First-principles data

Ba2MgCdGa6 (C222)
functional: PBEsol
formation energy from the elements: -0.42 eV/atom

Tl<sub>2</sub>PbCl<sub>6</sub> (P-3m1, no. 164)
functional: PBEsol
single-crystal elastic constant C11: 31.60 GPa
single-crystal elastic constant C12: 10.56 GPa
single-crystal elastic constant C13: 0.82 GPa
single-crystal elastic constant C33: 7.72 GPa
single-crystal elastic constant C44: -1.68 GPa

cubic BaFeO<sub>3</sub>
functional: r2SCAN
average volume per atom: 12.2 Å3/atom
expt.: BaFeO3 (R3m): volume = 13.08 Å³/atom (293 K, diffraction)

IrPO<sub>4</sub> (I4<sub>1</sub>md, no. 109)
functional: r2SCAN+rVV10
average electron effective mass: 0.55 m0

In<sub>2</sub>Ga<sub>3</sub>AlNP<sub>5</sub> (Cm, no. 8)
functional: PBEsol
formation energy from the elements: -0.29 eV/atom

β-MgAgSb (P4/nmm), +1.5% biaxial strain in the (100) plane
functional: PBEsol
mean density of states in a window of roughly ±0.2 eV centred on E<sub>F</sub>: 0.147 states/eV per atom
strain energy: 2.911 meV per atom
avg. in-plane stress (+ = tension): 1.474 GPa

TiAl2 (Cmmm), -1% biaxial strain in the (100) plane
functional: r2SCAN
remark: without LO-TO splitting
maximum zone-center phonon frequency (no LO-TO splitting): 373 1/cm

CaZn<sub>4</sub> (I4/mmm, no. 139), in the unit cell of CaAl<sub>4</sub>
functional: MS1
remark: doubtful: the cell isn't fully relaxed
calculated energy gap: 0.00 eV

Be<sub>4</sub>TeO<sub>7</sub> (F-43m, no. 216)
functional: PBEsol
average volume per atom: 9.2 Å3/atom
expt.: volume = 9.06 Å³/atom (diffraction)

Y2SnS (R-3m)
functional: PET-OMAD-S (machine-learned potential)
formation energy from the elements: -1.44 eV/atom

NaScTe2 (P-3m1)
functional: PET-OMAD-S (machine-learned potential)
compression modulus: 34 GPa

Ag<sub>2</sub>CuZn (C2/m, no. 12)
functional: PBEsol
mean density of states in a window of roughly ±0.2 eV centred on E<sub>F</sub>: 0.259 states/eV per atom
⟨v<sub>F</sub>⟩: 11.30 10⁵ m/s
G<sub>Hill</sub>: 37.70 GPa
isotropic Young's modulus in the Voigt–Reuss–Hill (VRH) scheme: 102.8 GPa
VRH Poisson's ratio: 0.363
aggregate compressional wave velocity V<sub>P</sub>: 4.251 km/s

Pb5Sn2S5Se2 (R3m)
functional: PBEsol
lowest zone-center optical phonon frequency (negative if imaginary): 26.99 1/cm

GaAl<sub>3</sub>BAs<sub>5</sub> (R3m, no. 160), under biaxial strain of +1.5% in the (0001) plane
functional: PBEsol
average volume per atom: 21.5 Å3/atom

Hf2NbC2 (R-3m)
functional: HSE06
mean density of states in a window of roughly ±0.2 eV centred on E<sub>F</sub>: 0.579 states/eV per atom

fcc Al, -1.2% [111] uniaxial strain
functional: OFR2
basal-plane ρλ: 4.968 10⁻¹⁶ Ω m²
ρλ along the c-axis: 5.353 10⁻¹⁶ Ω m²
strain energy: 1.071 meV per atom
uniaxial tensile stress (negative in compression): -1.436 GPa

Ag<sub>2</sub>HgSiO<sub>4</sub> (I-42m, no. 121)
functional: PBEsol
lowest zone-center optical phonon frequency (negative if imaginary): -34.01 1/cm

Ta<sub>2</sub>O<sub>5</sub> (Pmmn, no. 59), +2% [001] uniaxial strain, lateral dimensions fixed
functional: PBEsol
strain energy: 5.847 meV per atom
uniaxial tensile stress (negative in compression): 6.322 GPa

alpha-Sn (Fd-3m, no. 227), under biaxial strain of +2.4% in the (001) plane
functional: LDA
calculated energy gap: 0.00 eV
expt.: unstrained Sn (α, Fd-3m): band gap = 0.0 eV (0 K)

WMoRu<sub>2</sub> (Pmmm, no. 47)
functional: PET-OMat-S (machine-learned potential)
lowest zone-center optical phonon frequency (negative if imaginary): 79.84 1/cm

La2Rh (R-3m), -2.4% biaxial strain in the (0001) plane, other dimensions held
functional: PET-MAD-S 1.6 (machine-learned potential)
remark: without LO-TO splitting
maximum zone-center phonon frequency (no LO-TO splitting): 141 1/cm

InAlN2 (I-42d), -1% uniaxial strain along [001]
functional: PBEsol
average volume per atom: 12.6 Å3/atom

Sc2VAlN (P4/mmm)
functional: PBEsol
formation energy from the elements: -0.96 eV/atom

MnPt<sub>7</sub> (Fm-3m, no. 225)
functional: MACE-MPA-0 (machine-learned potential)
remark: not the ground state
G<sub>Hill</sub>: 68.68 GPa
isotropic Young's modulus in the Voigt–Reuss–Hill (VRH) scheme: 188.4 GPa
single-crystal elastic constant C11: 308.8 GPa
single-crystal elastic constant C12: 211.9 GPa
single-crystal elastic constant C44: 86.76 GPa
VRH Poisson's ratio: 0.371